Computed values

half-Heusler MgPtSb in F-43m by r2SCAN meta-GGA => electrical resistivity due to phonon scattering at 300 K in the direction of highest conductivity, calculated with r²SCAN 11.69 μΩ-cm, resistivity anisotropy ρ_max/ρ_min (r2SCAN) 1.00, phonon-limited resistivity at 77 K from the Ziman formula (r2SCAN) 2.15 μΩ-cm, r2SCAN phonon-limited TCR at 300 K 0.353 % per K, r2SCAN Drude scattering time τ at 300 K 10.6 fs, unscreened plasma frequency ωp from the r²SCAN functional 6.28 eV
orthorhombic intermetallic IrIn2 in Fddd by r2SCAN meta-GGA => volume 20 Å^3/atom
Zr2N in P-31m by r2SCAN meta-GGA => formation energy from the elements -1.3 eV per atom
wurtzite-derived magnesium germanium nitride by HSE06's gap, shifted by Allen-Heine-Cardona theory (r²SCAN) and a learned potential's expansion (of a structure that only it relaxed) => renormalized bandgap at 300 K with phonons from r²SCAN 3.71 eV
Ba2YTaO6 in I4/m by r²SCAN0 (remark: without LO-TO splitting) => ω_max(Γ) 846 cm-1
monoclinic calcium manganese oxide CaMn4O8 in P2_1/c by HSE06 hybrid DFT => formation energy from the elements -2.0 eV per atom
TaNb3V4O20 in Pm by r2SCAN meta-GGA => ε∞ (r2SCAN) 4.71
hexagonal zirconium tin boride Zr5Sn3B in P6_3/mcm, (21-30) surface plane by r2SCAN meta-GGA => surface energy 1.6 J/m^2
orthorhombic MgAl2GeN4 in Pmn2_1, temperature: 300, mass of: Ge, mass: 27.0 by Boltzmann equation in r²SCAN, with Ge's mass set to 27 => directionally averaged κL at 300 K from the r2SCAN phonon BTE with one element's mass altered 118.02 W m-1 K-1, r2SCAN Boltzmann-transport lattice thermal conductivity κl along the best-conducting direction at 300 K after mass substitution on one element 124.13 W m-1 K-1, lowest directional κL at 300 K (r2SCAN, phonon BTE, mass of one element altered) 114.92 W m-1 K-1, lattice thermal conductivity anisotropy κ_max/κ_min at 300 K with one element's mass changed (BTE, r2SCAN) 1.08, r2SCAN BTE isotope-pure κph at T = 300 K, averaged over directions, with one element assigned a different mass 125.17 W m-1 K-1, mean fractional linewidth ⟨Γ/ω⟩ at T = 300 K from the phonon BTE (r2SCAN, one element assigned a different mass) 0.27 %
Mg2HgF6 in P-31m by Boltzmann equation in r²SCAN => r2SCAN BTE coherent share of κ_lat at 300 K 8.19 %, max-to-min anisotropy ratio of the phonon thermal conductivity at 300 K from r²SCAN BTE calculations 1.28, smallest principal value of the lattice thermal conductivity tensor at 300 K from the Boltzmann transport equation with r²SCAN 3.80 W m-1 K-1, average phonon linewidth-to-frequency ratio at 300 K from the Boltzmann transport equation with r2SCAN 2.73 %, κl,avg at T = 300 K (r²SCAN) 4.51 W m-1 K-1
rhombohedral magnesium orthogermanate in R-3 by an independent-particle absorption spectrum (r²SCAN, shifted to HSE06's gap) => calculated absorption onset relative to the band gap 0.28 eV, birefringence value (Δn) at λ = 589 nm 0.014, real part of the complex refractive index at 589 nm 1.62; vs experimental value: Mg2GeO4 (Fd-3m): refractive index 1.769 (powder, at 589 nm, grain immersion in white light)
monoclinic TiPN3 in C2/c by G0W0 from r²SCAN => calculated G0W0+SOC direct band gap 1.98 eV, lowest direct bandgap relative to the fundamental bandgap (one-shot GW with spin-orbit interaction) 0.34 eV
hexagonal intermetallic ScPtIn in P-62m, gap: HSE06 by Meep, on r²SCAN => mask-induced best-focus difference between two pitches 10.4 nm, image contrast of the mask's dense lines 93.2 %
orthorhombic Mg2CdSeS2 in Cmc2_1 by strained cells' stresses (r²SCAN+rVV10) => longitudinal elastic constant cl (input to AMSET) 82 GPa
cinnabar (HgS) in P3221 by r²SCAN's bands fitted to HSE06's (with spin-orbit coupling) => band gap Eg used in the calculation (HSE06 including spin–orbit interaction, overlap counted as negative) 2.11 eV
MgZr3Pd12 in P4/mmm by r2SCAN meta-GGA => formation energy from the elements -0.8 eV per atom
trigonal intermetallic Fe2Ga3 in P-3m1 by r2SCAN meta-GGA (remark: the magnetic order is undecided) => magnetic moment per atom 0.0 μB per atom
kotulskite (palladium monotelluride) in P6_3/mmc by r²SCAN, from the Fermi surface => average plasma frequency ωp 5.54 eV
Sr2SiO3Cl2 in I4/m by r2SCAN meta-GGA => compression modulus 63 GPa
tetragonal intermetallic Fe8Ga in I4/mmm, (301) surface plane by r2SCAN meta-GGA => work function 4.8 eV
hexagonal niobium molybdenum telluride NbMoTe4 in P-6m2 by rev-vdW-DF2 => volume 26 Å^3/atom
ZnV2O6 in Pbcn by phonons at Γ and the response to a field (r²SCAN) => static permittivity entered in the AMSET transport calculation 26.6, effective polar optical phonon energy ħω_po 68 meV
beta-GaSe in P63/mmc by AMSET without the carriers' screening of phonons (r²SCAN's bands fitted to HSE06's, with spin-orbit coupling) => p-type carrier mobility at 300 K computed with AMSET 133 cm² V⁻¹ s⁻¹, AMSET power factor S²σ at optimal hole doping at 300 K 5.1 μW/(cm K²), Seebeck coefficient calculated with AMSET at 300 K and a hole concentration of 10¹⁹ cm⁻³ 216 μV K⁻¹, dimensionless figure of merit at 300 K, optimized over hole concentration, for an assumed phonon thermal conductivity 0.14, μh (AMSET, 300 K, second-best axis) 40 cm² V⁻¹ s⁻¹, inverse hole lifetime due to polar phonons in the impurity-free crystal at 300 K 35.3 per ps; vs experimental value: hole mobility 210 cm²/(V s) (hexagonal, along c)
tetragonal Ga4GeSb2Te in I-4 by r2SCAN meta-GGA => density 5.42 g/cm^3, decomposition energy ΔEd (compound minus competing phases) 5 meV per atom, E_coh 3.06 eV per atom